DFT results

We ran GW (G0W0 from PBE) on SnPtS$_{4}$ (P2/m, monoclinic) (under biaxial strain of -0.5% in the (100) plane) and found that its calculated VBM–CBM gap is 1.46 eV.

We ran DFT-r2SCAN on Co$_{3}$Au (Pm$\bar{3}$m, cubic) and found that its Debye characteristic temperature from elastic data is 379.7 K.

When LiPd$_{7}$ (Fm$\bar{3}$m, cubic) is calculated with DFT (LDA), the bulk modulus is 198 GPa.

We ran DFT-PBE on SbGaAl$_{2}$N$_{4}$ (P3m1, trigonal) and found that its volumetric mass density is 4.905 g/cm3, its avg. NN distance r$_{NN}$ is 1.955 Å, its lattice constant a is 3.214 Å, its lattice constant c is 11.40 Å and its ⟨d$_{NN}$⟩ (Sb site, 4-fold coordination) is 2.358 Å.

We ran vdW-DF-cx on K$_{5}$CuSb$_{2}$ (R$\bar{3}$m, rhombohedral) (remark: doubtful) and found that its directionally averaged hole effective mass (harmonic mean) is 1.096 m_0.

We ran DFT-r2SCAN on HfZrTiN$_{3}$ (P3m1, trigonal) (under biaxial strain of +1.6% in the (0001) plane) and found that its atomic volume is 11.3 Å³/atom.

We ran PET-OMat-S+D3(BJ) (machine-learned potential) on LiGaS2 (Cm) and found that its atomic volume is 19.4 Å³/atom. Experiment gives LiGaS2 (Pna21) a volume of 19.90 Å³/atom (diffraction).

When Na4SnS4 (P-421c) (+1% uniaxial strain along [110]) is calculated with DFT-PBE, the atomic volume is 24.7 Å³/atom.

When lead (Pb) (Fm$\bar{3}$m, cubic) is calculated with DFT (LDA), the N(E) within ~0.2 eV of E$_{F}$ is 0.477 states/eV per atom and the mean magnitude of the group velocity on the Fermi surface is 14.59 10⁵ m/s.

We ran DFT-PBE on NbRu$_{2}$Mn (Fm$\bar{3}$m, cubic) and found that its formation energy per atom is -0.17 eV atom⁻¹.

When Mg$_{3}$FeSi$_{2}$O$_{8}$ (Pmc2$_{1}$, orthorhombic) (under biaxial strain of +1% in the (001) plane) is calculated with MACE-MPA-0 (machine-learned potential), the atomic volume is 11.1 Å³/atom.

When Hg$_{5}$SeTe$_{4}$ (Cm, monoclinic) (under biaxial strain of -0.5% in the (001) plane) is calculated with Stillinger-Weber (force field), the atomic volume is 32.4 Å³/atom.

When SrHfSb$_{6}$ (Cm, monoclinic) is calculated with DFT-PBE, the volumetric mass density is 7.112 g/cm3, the avg. NN distance r$_{NN}$ is 2.981 Å, the lattice constant a is 9.450 Å, the unit cell dimension b is 8.565 Å, the lattice constant c is 6.010 Å and the angle between the a and c axes of the conventional cell is 106.9 deg.

We ran DFT-PBE on CuAu$_{2}$TeS$_{3}$I (Cm, monoclinic) (remark: without LO-TO splitting) and found that its ω$_{max}$(Γ) is 334 cm-1.

We ran DFT-r2SCAN on Ga$_{4}$ScAlN$_{6}$ (Cm, monoclinic) (-3.6% strain along the [001] axis, no transverse cell relaxation) and found that its directionally averaged hole effective mass (harmonic mean) is 0.725 m_0 and its longitudinal stress in uniaxial tension (+) or compression (−) is -11.40 GPa.

We ran DFT-PBE on TmFeAl (Amm2, orthorhombic) and found that its formation energy per atom is -0.33 eV atom⁻¹.

We ran DFT (LDA) on In$_{6}$Ga$_{2}$Se$_{5}$S$_{3}$ (Pm, monoclinic) (-2.4% (001) biaxial strain, out-of-plane dimension fixed) and found that its calculated lowest direct band-gap energy E$_{dir}$ is 0.871 eV.

We ran DFT-PBE on L12 Ni$_{3}$Fe (Pm$\bar{3}$m, cubic) (+2.4% (001) biaxial strain, out-of-plane dimension fixed) and found that its magnetic moment is 1.20 μ_B/atom. In the lab, unstrained Fe0.25Ni0.75 (Pm-3m) shows a saturation moment per atom of 1.22 μB (single crystal, 300 K, atomically ordered, volume magnetization).

When Hf$_{4}$TaC$_{5}$ (R$\bar{3}$m, rhombohedral) (under biaxial strain of +1% in the (10$\bar{1}$0) plane) is calculated with PET-OMAD-S (machine-learned potential), the atomic volume is 12.1 Å³/atom.

We ran DFT-PBEsol on fluorite-type lutetium dihydride (under biaxial strain of -1% in the (001) plane) and found that its atomic volume is 10.1 Å³/atom. In experiments on unstrained LuH2 (Fm-3m), the volume is 10.62 Å³/atom (diffraction).

When a sheet of Si is calculated with RPBE (remark: without LO-TO splitting), the ω$_{max}$(Γ) is 576 cm-1.

We ran DFT (LDA) on FeI2 (P-3m1) and found that its N(E) within ~0.4 eV of E$_{F}$ is 1.276 states/eV per atom and its maximum site-projected spin moment is 3.234 μB. Experimentally, it has an ordered moment of 3.7 μB (for Fe).

We ran DFT (LDA) on a two-dimensional crystal of zirconium disulfide (ZrS$_{2}$) (strained -0.75% along both in-plane axes) and found that its ionization potential is 6.43 eV.

We ran LAK on Cs$_{2}$PbF$_{6}$ (Fm$\bar{3}$m, cubic) and found that its calculated VBM–CBM gap is 4.38 eV.

We ran MACE-MPA-0 (machine-learned potential) on LiMgSn (P6$_{3}$/mmc, hexagonal) and found that its atomic volume is 22.1 Å³/atom.

We ran EAM (force field) on CoAg$_{2}$Cu (P$\bar{6}$m2, hexagonal) (under biaxial strain of +1% in the (0001) plane) and found that its E$_{strain}$ is 1.995 meV/atom and its average in-plane stress (σ$_{xx}$ + σ$_{yy}$)/2 (tensile > 0) is 2.145 GPa.

We ran SCAN on a two-dimensional crystal of hafnium ditelluride (HfTe$_{2}$) (strained +3% along both in-plane axes) (remark: without LO-TO splitting) and found that its ω$_{max}$(Γ) is 173 cm-1.

When Co$_{4}$InAlB$_{4}$ (Cmmm, orthorhombic) is calculated with LAK, the N(E) within ~0.2 eV of E$_{F}$ is 0.524 states/eV per atom.

We ran PET-OMat-S (machine-learned potential) on W$_{3}$Mo$_{5}$N$_{8}$ (Cm, monoclinic) (uniaxially strained by +1% along [001]) and found that its atomic volume is 10.2 Å³/atom.

When NbTaMo$_{2}$ (Fm$\bar{3}$m, cubic) (under biaxial strain of -2% in the (001) plane) is calculated with optB86b-vdW, the N(E) within ~0.2 eV of E$_{F}$ is 0.569 states/eV per atom.

When Pd$_{3}$PtAl$_{3}$Ge (R3, rhombohedral) (under biaxial strain of -0.8% in the (0001) plane) is calculated with PET-OMAD-S (machine-learned potential), the atomic volume is 14.3 Å³/atom.

When HZO (HfZrO$_{4}$) (Cmmm, orthorhombic) (P = 12 GPa) is calculated with HSE06@PBE, the calculated lowest direct band-gap energy E$_{dir}$ is 5.834 eV.